First-principles data

- tetradymite (Bi$_{2}$Te$_{2}$S), $\mathrm{Er_{Bi}}$ defect, site fraction 1/14: HISS (remark: doubtful) calculated largest gap near E$_{F}$ 0.979 eV [experiment: undoped Bi2Te2S (R-3m): band gap = 0.22 eV (polycrystal, from the Seebeck coefficient against temperature)]
- chalcopyrite CuInSe$_{2}$ [I$\bar{4}$2d], $\mathrm{Te_{In}}$ defect, site fraction 1/8: HSE calculated largest gap near E$_{F}$ 0.279 eV, calculated E$_{gap}$ (HOMO-LUMO) 0.000 eV [experiment: undoped CuInSe2 (I-42d): band gap = 1.05 eV (optical absorption)]
- AlBNP [Pmc2$_{1}$]: r2SCANh+SOC calculated largest gap near E$_{F}$ 1.602 eV, calculated E$_{gap}$ (HOMO-LUMO) 1.602 eV
- CdZnIn$_{4}$O$_{8}$ [R3m], $\mathrm{Cd_{Zn}}^{0}$ defect, 56-site supercell: LDA calculated largest gap near E$_{F}$ 0.331 eV, calculated E$_{gap}$ (HOMO-LUMO) 0.331 eV
- ordered InSe$_{0.5}$S$_{0.5}$ [Imm2], $\mathrm{H_{i}}^{0}$ defect, 32-site supercell: r2SCAN+rVV10 calculated largest gap near E$_{F}$ 1.029 eV, calculated E$_{gap}$ (HOMO-LUMO) 0.000 eV
- ordered Mg$_{0.625}$Zn$_{0.375}$O [Pm]: r²SCAN calculated largest gap near E$_{F}$ 3.354 eV, calculated E$_{gap}$ (HOMO-LUMO) 3.354 eV
- Cu$_{2}$SiSe$_{3}$ [Cmc2$_{1}$], $\mathrm{Ga_{Si}}$ defect, site fraction 1/6: HSE calculated largest gap near E$_{F}$ 1.602 eV, calculated E$_{gap}$ (HOMO-LUMO) 0.000 eV
- MgMn$_{2}$P$_{2}$O$_{8}$F$_{2}$ [P1], $\mathrm{V_{Mn}}^{0}$ defect (site 2 of 2), 30-site supercell: r²SCAN (remark: doubtful: the cell isn't fully relaxed) calculated largest gap near E$_{F}$ 0.569 eV, calculated E$_{gap}$ (HOMO-LUMO) 0.447 eV
- Rb$_{2}$ZnPo$_{2}$ [Ibam], $\mathrm{Ga_{Zn}}$ defect, site fraction 1/6: GGA-PBEsol (remark: doubtful: the moment doesn't fit the electron count, so bands are partly filled on this k-mesh) calculated largest gap near E$_{F}$ 0.936 eV, calculated E$_{gap}$ (HOMO-LUMO) 0.000 eV
- ordered Mg$_{0.2}$Zn$_{0.8}$Se [I$\bar{4}$], $\mathrm{V_{Se}}^{0}$ defect (next to 1 Mg and 3 Zn), 30-site supercell: r²SCAN calculated largest gap near E$_{F}$ 2.316 eV, calculated E$_{gap}$ (HOMO-LUMO) 2.316 eV
- Cr3Mn3O8 [C2/m], V substituting for Cr (site 1 of 2), 1 in 6: HSE (remark: not the ground state) calculated largest gap near E$_{F}$ 2.052 eV, calculated E$_{gap}$ (HOMO-LUMO) 2.052 eV, total spin moment m$_{s}$ of the cell 45 Bohr magnetons, highest spin moment of any atom 4.244 Bohr magnetons
- LiSc$_{2}$BiO$_{6}$ [R3], $\mathrm{Sb_{Bi}}$ defect, 14.3% Sb-doped: HSE calculated largest gap near E$_{F}$ 3.825 eV, calculated E$_{gap}$ (HOMO-LUMO) 3.825 eV